Calculated properties

* Ta4N3 [I4/mmm]: PET-OMat-S (machine-learned potential) volume 12.0 Å³/atom
* Zn2Sn2AsBi3 [C2, no. 5]: DFT-PBEsol volume 31.5 Å³/atom
* In6NP4As [R3]: r2SCAN+rVV10 volume 23.8 Å³/atom
* SnLaAg [I4/mmm, no. 139]: DFT-PBEsol volume 26.0 Å³/atom
* ZrSi5N8 [R-3m]: DFT-PBEsol volume 9.2 Å³/atom
* Be2RbBO3F2 [R32, no. 155]: DFT-r2SCAN volume 12.5 Å³/atom; vs experiment: volume 12.53 Å³/atom (293 K, diffraction)
* Mg4YSc3Ir2 [Amm2], -2.25% biaxial strain in the (010) plane: AM05 volume 20.6 Å³/atom
* Ac2YTl3Te6 [C2/m], -1% biaxial strain in the (010) plane: DFT-r2SCAN volume 38.3 Å³/atom
* HfTi2C2 [R-3m]: PET-MAD-S 1.6 (machine-learned potential) volume 13.1 Å³/atom
* Au5Ta [C2/m, no. 12]: MACE-MPA-0 (machine-learned potential) (remark: doubtful: it relaxed to a cell whose proportions differ from the given one's by over 8%) volume 17.9 Å³/atom
* HfZrPd2 [Pmmm]: SCAN+rVV10 volume 18.0 Å³/atom
* CaZn2P2 [P-3m1]: DFT-r2SCAN volume 19.0 Å³/atom; vs experiment: volume 19.31 Å³/atom (diffraction)
* MoWTiTa [P4mm, no. 99]: SCAN+rVV10 volume 16.0 Å³/atom
* SnNiCu2 [P4/mmm, no. 123]: DFT-PBEsol volume 13.3 Å³/atom; vs experiment: SnNiCu2 (Fm-3m): volume 13.26 Å³/atom (diffraction)
* Ag2HgGeTe4 [I-4], +1.5% biaxial strain in the (001) plane: r2SCAN+D3(BJ)+SOC volume 31.9 Å³/atom
* Zn2Sn2As3Sb [C2]: MACE-MPA-0 (machine-learned potential) volume 27.6 Å³/atom
* Na4H2O2BrCl [Pm, no. 6]: SevenNet-l3i5 (machine-learned potential) volume 16.9 Å³/atom
* SrO2 [Immm, no. 71], -2% strain applied along the [100] axis: DFT (LDA) volume 14.4 Å³/atom; vs experiment: unstrained SrO2 (I4/mmm): volume 13.76 Å³/atom (diffraction)
* SnGe5Si2 [Cmm2, no. 35], +4.5% isotropic strain within the (001) plane: PET-OMat-S (machine-learned potential) volume 25.6 Å³/atom
* Hf3Zr2S6Se4 [P3m1]: rVV10 volume 24.1 Å³/atom
* SnAl4Sb [P4/mmm, no. 123]: DFT (LDA) volume 22.2 Å³/atom
* GaAl3Co4Ge4 [I4mm, no. 107]: DFT-PBEsol volume 13.9 Å³/atom
* Rh3Pd3Zn3In2Ga [Cmm2]: PET-OMat-S (machine-learned potential) volume 15.3 Å³/atom
* ZrSc2N3 [I4/mmm, no. 139]: DFT-r2SCAN volume 11.6 Å³/atom